DFT results

Within PET-MAD-S 1.6 (machine-learned potential), germanium-site bismuth (next to 5 Ge and 5 W) in WGeSi (Amm2) (substitution level 1/8) is found to have a substitution energy of 2.95 eV.
In the lab, Cd2V2O7 (C2/m) shows a = 7.088, b = 9.091, c = 4.963 Å (on the paper's own axes). Within GGA-PBE, Cd2V2O7 (cadmium pyrovanadate) (C2/m) is found to have a density of 4.525 g/cm³, a mean distance to the nearest neighbour of 1.816 Å, a lattice constant a of 7.154 Å, a lattice constant b of 9.173 Å, a lattice constant c of 5.053 Å and a mean distance from Cd to its 6 nearest neighbours of 2.339 Å.
Within LDA, a nanosheet of CrSiTe3 (chromium silicon telluride) is found to have an electron affinity of 4.71 eV.
Hg substituting for In in beta-tin-type InSb (I-4m2) (under -1% of biaxial strain in the (001) plane, 6.25% Hg) was studied in GGA-PBEsol, where its lattice constant a equals 5.750 Å, its lattice constant c equals 3.202 Å, its mean distance from the doped site to its 6 nearest neighbours equals 3.020 Å and its change in volume per atom equals 0.320 %.
the (010) YScInN3 surface (Imm2) (7.1 Å thick) was studied in PET-OMat-S (machine-learned potential), where its surface energy equals 0.88 J/m2.
Within PBEsol+D3, a nanosheet of PbSnI4 (P2/m) (3 ML) is found to have a calculated smallest direct gap of 1.956 eV.
Within HSE06@PBE, the (111) surface of Mg2OsH6 (Fm-3m) (11.5 Å film) is found to have an electron affinity of 1.40 eV.
Within LDA, the (111) L12 MnZn3 surface (8.8 Å thick) (remark: not the ground state) is found to have a work function of 4.53 eV.
Within r²SCAN, a neutral lithium-on-palladium antisite in LiPd2Sb (Fm-3m) (periodic cell with 32 atoms) is found to have a density of states within about 0.4 eV of the Fermi level of 0.404 states/eV per atom.
A nanosheet of B4N3P (R-3m) (1L) was studied in r2SCAN+D3(BJ) (remark: doubtful), where its electron affinity equals 2.37 eV.
ZnSnAsSb (R3m) was studied in rev-vdW-DF2 (remark: doubtful), where its density of states within about 0.2 eV of the Fermi level equals 0.049 states/eV per atom.
Within optB88-vdW, NaLiTaNbO6 (C2) is found to have a volume of 13.1 Å³/atom.